At the r²SCAN level, LaCuIn5 in P4/mmm shows an incompressibility of 59 GPa.
At the HSE06 level, AsSe2 in C2/m shows a theoretical band gap of 1.1 eV.
According to r²SCAN, the (2 2 1) facet of CaSe3 in P-421m (remark: may be polar) has a γ_surf of 0.3 J m-2.
At the r²SCAN+rVV10 level, the (0 1 0) facet of CsYHgS3 in Cmcm shows a semilocal EA of 1.00 eV and a semilocal ionization energy of 3.49 eV.
According to r²SCAN, Er2CoGa3 in P63/mmc has a density ρ of 8.92 g/cm³, an energy relative to competing phases of -4 meV atom⁻¹ and a DOS at EF of 0.32 per eV per atom.
According to r²SCAN, Sr2IrO3 in Immm has a density ρ of 7.59 g/cm³, an energy relative to competing phases of 97 meV atom⁻¹, a cohesive energy of the solid of 5.40 eV per atom and a DOS at EF of 0.25 per eV per atom.
At the r²SCAN level, Hf2TiN in C2221 shows a density ρ of 10.73 g/cm³, an energy relative to competing phases of 51 meV atom⁻¹, a cohesive energy of the solid of 6.58 eV per atom and a DOS at EF of 0.28 per eV per atom.
According to r²SCAN+rVV10, CsSnSbTe3 in P3m1 has a density ρ of 5.72 g/cm³, an energy relative to competing phases of 19 meV atom⁻¹ and a cohesive energy of the solid of 2.94 eV per atom.
At the r²SCAN+rVV10 level, In3GaP4 in P-43m shows a density ρ of 4.64 g/cm³, an energy relative to competing phases of 18 meV atom⁻¹ and a cohesive energy of the solid of 3.52 eV per atom.
According to r²SCAN+U, double perovskite Ba2MnMoO6 has an E(lowest collinear) − E(noncollinear) of 0.0 meV per magnetic atom, a frozen-geometry noncollinear (NCL) energy gain of 0.0 meV per magnetic atom, an E(lowest coplanar or collinear) − E(noncoplanar) of 0.0 meV per magnetic atom, an energy gain of the lowest magnetic state found (collinear or noncollinear) over the trial's own order of 0.0 meV per magnetic atom, a resultant moment per magnetic site with spin orientations relaxed of 0.00 Bohr magnetons and a magnetization allowing for noncollinear spins of 0.00 T.
At the HSE06 level, CaSnO3 in Pnma shows a theoretical minimum direct band gap of 4.36 eV.
At the GW (G0W0 from r²SCAN) level, Ga2SiTe in I-42d (start: r²SCAN) shows a theoretical band gap of 1.6 eV.
At the HSE06 level, AgGaSnSe4 in I-4 shows a theoretical minimum direct band gap of 1.86 eV and a theoretical E_gap with SO coupling of 1.74 eV. Experimentally, AgGaSnSe4 (tetragonal) has a band gap of 1.7 eV.
According to r²SCAN+rVV10, Ca8Mn15CoSb16 in Cm has a magnetic moment per atom of 0.2 μB/atom.
At the r²SCAN+U level, MnFe7(PO4)8 in Pm (remark: the magnetic order is undecided) shows a magnetic moment per atom of 0.0 μB/atom.
At the r²SCAN level, Li2PbO3 in C2/c shows a magnetic moment per atom of 0.0 μB/atom.
At the r²SCAN level, the (20-25) surface of CaTiO3 in R-3 shows a γ_surf of 1.1 J m-2.
According to HSE06, MgTe in F-43m has a theoretical minimum direct band gap of 3.27 eV and a theoretical E_gap with SO coupling of 2.99 eV. Experimentally, it has a band gap of 3.5 eV (quoted in the Experimental column of Table 1).
According to RPBE, the (2 1 1) facet of tetragonal Fe2B in I4/mcm has an E_ads(H) from RPBE of -0.581 eV.
According to r²SCAN, the (1 1 4) facet of MnNi2 in I41/amd has a γ_surf of 2.2 J m-2.
According to r²SCAN, Cs3IO5 in P4/nmm has a magnetic moment per atom of 0.0 μB/atom.
According to HSE06, CaZr(SO4)3 in R3c has a theoretical minimum direct band gap of 5.93 eV, a theoretical E_gap with SO coupling of 5.90 eV, a density ρ of 2.54 g/cm³ and an energy relative to competing phases of -27 meV atom⁻¹.
According to r²SCAN, NaLuTi2O6 in Pmc21 has a shear modulus of elasticity of 89 GPa and a tensile modulus of 226 GPa.
According to r²SCAN, Sr5Ti5O13 in P-1 has an E_f of -3.2 eV per atom.
According to GW (G0W0 from r²SCAN), BeSO4 in I-4 (start: r²SCAN) has a theoretical band gap of 11.1 eV.
According to r²SCAN+rVV10, Ti3SnC2 MAX phase in P63/mmc has a cell volume per atom of 13 Å^3/atom.
At the r²SCAN level, interstitial Mg in In3AlN4 in Cm shows an excess volume of the cell with one added Mg atom over the pristine cell of 14.5 Å3 and a difference in total cell magnetic moment (with minus without one interstitial Mg atom) of 0.00 Bohr magnetons.
At the r²SCAN level, the (0 0 1) facet of LiNiAsO4 in Imma shows a VBM depth below vacuum of 7.1 eV.
According to the study of a defect (r²SCAN+rVV10, against HSE06's band edges), the S self-interstitial (S_i) in Bi3O2S3 in I4/mmm has a ΔHf of the defect at EF = E_VBM + Eg/2 in its most favorable growth limit of 1.73 eV and an interstitial formation energy at mid-gap (elemental reference) of 1.32 eV.
At the r²SCAN level, Tm5InGa2 in I4/mcm shows a lowest antisite pair formation energy of 0.52 eV.
According to r²SCAN, TiNb7 in Im-3m has a cell volume per atom of 18 Å^3/atom.
At the r²SCAN level, the (10-10) facet of Nb5CuSn3 in P63/mcm (remark: on (10−10), next to Nb) shows an activation barrier Ea for H2O(ads) dissociation calculated with the r2SCAN functional of 0.44 eV, an adsorption energy ΔE_ads of H2O dissociated into neighboring fragments, calculated with r2SCAN of -1.48 eV and a TS energy for H2O bond scission calculated with the r2SCAN meta-GGA of -0.301 eV.